HfSn₃S₆Te₂ (P3m1) by r2SCAN+D3(BJ) => ΔHf -0.7 eV/atom
MoNiGa (I4mm) by DFT (LDA) => calculated energy gap 0.0 eV
LaLuCu₂O₂Te₂ (P4mm) by DFT-PBEsol => lowest zone-center optical phonon frequency (negative if imaginary) 44.34 cm-1
Co₅Pd (P3̄m1), at 10 GPa by WC => magnetic moment per atom 1.4 μ_B/atom
ZnBiI (Cmcm), -1.6% uniaxial strain along [001] by DFT (LDA) => volume 34 Å³/atom
AlPS4 (I-4), -3% biaxial strain in the (001) plane, other dimensions held by DFT-HSE06 => calculated energy gap 3.4 eV
LaNiGe (I4₁md) by HSE12s => N(E) within ~0.2 eV of EF 0.555 states/eV per atom
KLiCdO2 (P3m1) by MS-PBEl => ΔHf -1.2 eV/atom
Ni₃In (P6₃/mmc), +1.5% biaxial strain in the (11-20) plane by HISS (remark: doubtful: the cell isn't fully relaxed) => calculated energy gap 0.0 eV; vs measured: unstrained Ni3In (P63/mmc): band gap = 0 eV (a metal, no gap)
HgZn₂Se₃ (Imm2) by DFT-PBEsol => hole conductivity effective mass (directional harmonic mean) 0.090 mₑ, isotropic shear modulus μ (Hill approximation) 23.04 GPa, Young's modulus (Voigt–Reuss–Hill average) 61.27 GPa, Poisson's ratio (Voigt–Reuss–Hill average) 0.330, longitudinal acoustic velocity (polycrystalline average) 3.742 km s⁻¹
PtPbS (Pca2₁) by DFT-r2SCAN => ρ 11.70 g/cm^3, mean nearest-neighbour distance 2.541 Å, unit cell dimension a 6.287 Å, lattice constant b 6.245 Å, unit cell dimension c 6.282 Å, mean Pb-site bond distance (CN = 4) 2.722 Å
GeSiN2O (Cm) by DFT-PBEsol => calculated lowest direct bandgap 3.915 eV
YGaAlN3 (P63mc) by PET-MAD-S 1.6 (machine-learned potential) => ΔHf -1.1 eV/atom
Rb₃LuBr₆ (R3̄) by DFT-PBEsol => CBM effective mass 0.37 mₑ
YPdZnGe₂ (I4̄m2) by DFT-PBEsol => N(E) within ~0.2 eV of EF 0.203 states/eV per atom, isotropic shear modulus μ (Hill approximation) 49.74 GPa, Young's modulus (Voigt–Reuss–Hill average) 129.8 GPa, elastic tensor component C11 168.1 GPa, elastic tensor component C12 66.23 GPa, elastic tensor component C13 86.90 GPa
NiCrF₆ (R3̄), on the lattice of NiMoF6 by DFT-r2SCAN => calculated lowest direct bandgap 0.558 eV